- Ba1 Li4 Te3 (space group No. 123): HSEsol magnetic moment 0.00 μ_B/atom
- Fe2 O6 Ta1 V1 (space group No. 146): r²SCAN computed direct band gap 0.63 eV
- Bi1 I1 Te1 (space group No. 160): r2SCAN+rVV10 E_exf per unit area 14.6 meV/Å^2
- double perovskite Sr2CrSbO6 (space group No. 87): r2SCAN+U density ρ 6.04 g/cm^3
- Fe3 Mo1 Si6 (space group No. 116): r²SCAN magnetic moment 0.20 μ_B/atom
- CsLaTiO4 (space group P4/nmm): HSE06 computed direct band gap 4.19 eV, density ρ 5.58 g/cm^3, formation energy with respect to competing phases 40 meV/atom
- Ga4 S5 Se1 (space group No. 1): r2SCAN+rVV10 density ρ 3.95 g/cm^3, formation energy with respect to competing phases 4 meV/atom, atomisation energy per atom 3.81 eV/atom
- O4 Si1 Ti1 (space group No. 216): r²SCAN E_f -3.09 eV/atom
- Sr3NiCmO6 (space group No. 167): r²SCAN (remark: the magnetic order is undecided) maximum local magnetic moment 6.13 μB, saturation magnetization 0.60 T, abs((N_↑ − N_↓)/(N_↑ + N_↓)) at EF 100 %
- Li2SrSb2 (space group P4/nmm): r2SCAN+rVV10 mean atomic volume 24.6 Å^3/atom
- C2 Co1 Li1 O6 (space group No. 163), no spin: r²SCAN mean atomic volume 8.7 Å^3/atom
- Ar1 F4 Fe1 (space group No. 14): HSE06 computed energy band gap 2.71 eV
- Ba1 O2 Zn1 (space group No. 62): r²SCAN mean atomic volume 15.8 Å^3/atom; vs measured: Ba1 O2 Zn1 (P3121): volume 17.00 Å³/atom (diffraction)
- ThNiSn (space group Pnma), no spin: r²SCAN E_f -0.59 eV/atom
- N1 Nd2 (space group No. 166): optB86b-vdW mean atomic volume 23.8 Å^3/atom
- Fe9 Ga1 O16 Zn2 (space group No. 6): r2SCAN+U magnetic moment 1.25 μ_B/atom
- Hg1 Zn3 (space group No. 166): r²SCAN E_f 0.13 eV/atom
- Ba1 Cr2 P2 (space group No. 139): r²SCAN magnetic moment 0.00 μ_B/atom
- B1 Ga2 Nb3 Ti3 (space group No. 189), no spin: r²SCAN E_f -0.42 eV/atom
- Cd2 K1 Mn2 P3 (space group No. 166): r2SCAN+rVV10 maximum local magnetic moment 3.99 μB, saturation magnetization 0.00 T, energy change from FM to the most stable non-FM ordering -250.1 meV per magnetic atom
- Mg2 O6 Tc1 Ti1 (space group No. 146): r2SCAN+U density ρ 4.64 g/cm^3, formation energy with respect to competing phases 30 meV/atom
- NiCr2SiO6 (space group P-1): r2SCAN+U density ρ 4.80 g/cm^3, formation energy with respect to competing phases 81 meV/atom
- As2 Cd1 Rb4 (space group No. 166): r2SCAN+rVV10 negative of the reaction energy for O2 uptake 6.76 eV per molecule, O2 uptake by weight in the first reaction step 7.9 %
- Al1 Li1 S2 (space group No. 33): r2SCANh computed energy band gap 5.42 eV